We ran DFT-PBEsol on potassium monoxide (K<sub>2</sub>O) (Fm-3m) (remark: doubtful) and found that its hole conductivity effective mass (directional harmonic mean) is 3.917 m0. When Mg4SSeTe2 (No. 6) is calculated with DFT-PBEsol, the volume per atom is 28.4 A^3/atom. We ran DFT-PBE on PtCoB2 (I-4m2) (+1% biaxial strain in the (001) plane) and found that its volume per atom is 9.5 A^3/atom. When an isolated sheet of molybdenum(IV) selenide (MoSe<sub>2</sub>) (under an in-plane biaxial strain of -1%) is calculated with GFN1-xTB (tight binding), the calculated band gap is 1.41 eV. We ran r²SCAN+rVV10 on ZrSiTe (P4/nmm) (+1% biaxial strain in the (100) plane) and found that its volume per atom is 23.1 A^3/atom. When unstrained ZrSiTe (P4/nmm) is measured, the volume is 21.66 Å³/atom (295 K, diffraction). We ran DFT-PBE on Mg<sub>2</sub>SnSiO<sub>6</sub> (R3) and found that its average electron effective mass is 0.37 m0. When Ca<sub>3</sub>AsSb (Pmm2) (+2% equibiaxial strain in (001), other strain components zero) is calculated with DFT-PBE, the softest optical mode frequency at q = 0 (negative if unstable) is 69.60 cm⁻¹. When W<sub>2</sub>MoReS<sub>8</sub> (P3m1) (-2.4% uniaxial strain parallel to [11-20]) is calculated with PBE+D3(BJ), the strain averaged over the two transverse directions is 0.418 %. When Bi (Im-3m) (at 0.5 GPa) is calculated with PW91, the density of states at the Fermi level is 0.683 states/eV per atom and the Fermi-surface average of v<sub>F</sub> is 13.21 10⁵ m/s. We ran DFT-PBE on ZrRuN<sub>2</sub> (P-3m1) and found that its electronic DOS in a window of about ±0.2 eV centered on the Fermi energy is 0.698 states/eV per atom. When TaNb<sub>2</sub>P<sub>3</sub> (Amm2) is calculated with DFT-PBE, the electronic DOS in a window of about ±0.2 eV centered on the Fermi energy is 0.196 states/eV per atom. We ran PBE0@PBE on Ba<sub>2</sub>ZrPbO<sub>6</sub> (P4/mmm) and found that its calculated minimum direct band gap is 2.968 eV. When GaSb3Se2Te4 (Pm) is calculated with DFT-PBE, the calculated band gap is 0.00 eV. We ran r²SCAN+D4 on In2AlAs3 (P3m1) (-1.2% uniaxial strain along [11-20]) and found that its calculated minimum direct band gap is 0.704 eV. When Zn2SnSiO6 (R3) is calculated with rigid-ion Morse (force field), the Voigt–Reuss–Hill shear modulus is 67.81 GPa, the modulus of elasticity (Hill average) is 178.1 GPa, the C11 is 325.8 GPa, the C12 is 140.6 GPa, the C13 is 67.92 GPa and the C33 is 256.0 GPa. When an isolated sheet of nickel dichloride (NiCl<sub>2</sub>) (under an in-plane biaxial strain of +1.2%) is calculated with PBE+U, the softest optical mode frequency at q = 0 (negative if unstable) is 149.8 cm⁻¹.